Calculated properties

NiAs-type TiSe [P63/mmc], Pd-for-Ti substitution, on 1 of 18 sublattice sites by r2SCAN -> density of states within about 0.4 eV of the Fermi level 0.725 states/eV per atom
CaCoSi [P4/nmm], (100) surface, 13.5 Å film by r2SCAN -> surface energy 1.41 J/m²
YScAgCu [P4mm], (110) surface, 11.9 Å film by r2SCAN -> mean distance to the nearest neighbour 2.787 Å, distance between the film's outermost nuclei 9.847 Å, shortest distance between two atoms 2.640 Å
Mn2Fe5Ni3 [P2/m], neutral Ni-on-Mn antisite, 40-atom cell, from the pure elements by r2SCAN -> defect formation energy -0.62 eV
Cd3HgS4 [Pm] by WC (remark: doubtful: it includes the strain energy of another functional's geometry) -> energy of formation -0.57 eV per atom
CaCuAs(110) slab [I41md], film thickness 4.3 Å by HSEsol+SOC -> theoretical smallest direct gap 0.617 eV
tetragonal WO3 [P4/nmm] by WC -> volume 13.9 Å³ per atom [observed: volume = 13.83 Å³/atom (diffraction)]
La4H8Br3Cl [Pm] by BEEF-vdW (remark: doubtful) -> mean electron mass 4.75 electron masses
Sc4ZnC2Bi [P-6m2], W substituting for Sc (site 2 of 2), 1 in 16 by MVS -> density of states within about 0.4 eV of the Fermi level 0.487 states/eV per atom
Ta7Cr6 [R-3m], (10-11) surface, 12.6 Å film by HSE06 -> density of states within about 0.2 eV of the Fermi level 0.607 states/eV per atom
Sc2CS [P63/mmc], As-for-S substitution, on 1 of 8 sublattice sites by MS-B86bl (remark: doubtful: it includes the strain energy of another functional's geometry) -> substitution energy 2.58 eV
ZnO2 [Pa-3] by PBEsol -> volume 9.6 Å³ per atom
NiAuZn3 [P21/m] by PBEsol -> lowest optical phonon at the zone centre (negative if imaginary) 58.14 cm⁻¹
YScSe2 [Cm] by MACE-MPA-0 (machine-learned potential) -> volume 22.6 Å³ per atom
NbMoNi2Al4 [P-4m2] by BEEF-vdW -> density of states within about 0.4 eV of the Fermi level 0.850 states/eV per atom
Zr5Cu2In [I4/mmm] by r2SCAN -> volume 19.7 Å³ per atom